Simulation summary

formula; space group; system; functional; remark; computed band gap [eV]; measured
SiSn; P63mc; -; r²SCAN+rVV10; -; 0.4; -
silicon(IV) oxide; P2₁2₁2₁; -; HSE06@PBE; -; 7.4; SiO2 (phase not stated): band gap 8.8 eV
CsSnI₂Br perovskite; P4/mmm; +1% [100] uniaxial strain; MS2; doubtful: the gap is so narrow that the bands may be crossed or inverted; 0.1; unstrained CsSnI2Br (phase not stated): optical gap 1.37 eV (Tauc plot)
rock-salt calcium monotelluride; Fm3̄m; -1% [001] uniaxial strain; WC; -; 1.4; unstrained CaTe (Fm-3m): optical gap 4.1 eV
CdZnSSe; P3m1; -; HSE06@PBE; -; 2.0; Cd0.5Zn0.5S0.5Se0.5 (wurtzite, P63mc): band gap 2.45 eV (film, 300 K, optical transmission)
NaLiTaNbO₆; R3; biaxially strained by -1% in the (101̄0) plane; PBE0@PBE; -; 5.8; -
WMoS4; -; sheet; GLLB-SC; -; 2.5; -
MnAuAl₄; I422; -0.75% [001] uniaxial strain; DFT-PBE; -; 0.0; -